Calculated properties

BeZn₂S₃ in Imm2, orthorhombic by BLYP+U -> volume 19 Å³/atom
AuSnIn₂ in Pm, monoclinic by HSE06 (remark: doubtful: it relaxed to a cell whose proportions differ from the given one's by over 8%) -> volume 25 Å³/atom
Y2CBr2 in R-3m by PET-MAD-S 1.6+D3(BJ) (machine-learned potential) -> volume 24 Å³/atom
Ba₂AgO₃ in Immm, orthorhombic by HSE06 -> volume 18 Å³/atom
AgGaTe₂ (silver gallium ditelluride) in I-42d, tetragonal by PET-MAD-S 1.6 (machine-learned potential) -> volume 31 Å³/atom; vs lab value: volume 29.51 Å³/atom (diffraction)
AgCuBr₆ in R-3, rhombohedral by HSE06 -> volume 28 Å³/atom
Ti₃SeS₅ in P31m, trigonal by HSE06+D3(BJ) -> volume 18 Å³/atom
ordered NbAs₀.₁₂₅P₀.₈₇₅ in Cmm2, orthorhombic, (010) plane strained biaxially by +1.6% by PBEsol -> volume 16 Å³/atom
Tl2PtBr5Cl in I4mm by PBEsol -> volume 28 Å³/atom
NbIrZn in P-6m2, hexagonal by LDA -> volume 15 Å³/atom
CsKCd₂SPo₂ in Cm, monoclinic by r2SCAN -> volume 38 Å³/atom
Pb₂In₂STe₄ in P-3m1, trigonal by LDA -> volume 29 Å³/atom